* germanium disulfide (Pna21): r2SCAN calculated band-gap energy 2.8 eV; vs expt.: GeS2 (amorphous, glass): optical gap = 3.2 eV (approximate)
* Li4InF7 (F-43m): HSE06 calculated minimum vertical gap between the valence and conduction bands 8.11 eV
* potassium perchlorate (P41212): r2SCAN V/N 15 Å³/atom; vs expt.: KClO4 (Pnma): volume = 14.80 Å³/atom (120 K, diffraction)
* NaSi2O4(OH) (P1): r2SCAN density 2.25 g/cc, atomisation energy per atom 5.49 eV per atom
* Ca4Cu3Zn2P5(0001) surface (P63/mmc): r2SCAN surface energy γ 0.6 J/m2
* NdMn6Ge6 (P6/mmm): r2SCAN (remark: 4f moments left out; the magnetic order is undecided) total magnetic moment per atom 0.0 μB per atom
* FeNbBr6 (C2): r2SCAN+U calculated minimum vertical gap between the valence and conduction bands 0.59 eV
* potassium tetrafluoroberyllate (Fd-3m): HSE06 calculated minimum vertical gap between the valence and conduction bands 8.30 eV
* Ni2MnO4 (Cmmm): r2SCAN+U total magnetic moment per atom 0.4 μB per atom
* K2PdBi2 (Cmcm): PBE density 5.62 g/cc, energy relative to competing phases -36 meV atom⁻¹, atomisation energy per atom 2.49 eV per atom
* SiHCl3 (P63): G0W0 with the Bethe-Salpeter equation (from r2SCAN) calculated G0W0+BSE optical gap 7.32 eV, lowest direct excitonic transition energy from G₀W₀ and the Bethe–Salpeter equation 7.40 eV, calculated electron–hole binding energy counted in the optical gap E_opt 2.41 eV
* Nb2V3Ir (P63/mmc): r2SCAN density 9.67 g/cc, energy relative to competing phases 1 meV atom⁻¹, atomisation energy per atom 6.04 eV per atom, density of states at the Fermi energy 0.89 per eV per atom
* Mo3NiC4 (Immm): r2SCAN V/N 10 Å³/atom
* YHfTaO6 (P-1): r2SCAN V/N 12 Å³/atom
* YIrAl (Pnma): r2SCAN total magnetic moment per atom 0.0 μB per atom
* Tl3TmTe6 (C2/m): r2SCAN+rVV10 bulk modulus B 32 GPa
* HgCdO2 (C2/m): HSE06 calculated band-gap energy 2.0 eV
* SrAuGa2Si (I4mm): r2SCAN V/N 21 Å³/atom
* K3CoCl5 (P4/mmm): r2SCAN+rVV10 total magnetic moment per atom 0.0 μB per atom
* diiodine hexaoxide (C2/m): HSE06 calculated band-gap energy 3.3 eV
* LiCrN2 (I-42d): r2SCAN total magnetic moment per atom 0.2 μB per atom
* strontium cerate (Pnma): r2SCAN total magnetic moment per atom 0.0 μB per atom
* NiRuAs (P4/nmm): PBE bulk modulus B 197 GPa
* TlLaOSe (P4/nmm): r2SCAN formation energy per atom -2.3 eV per atom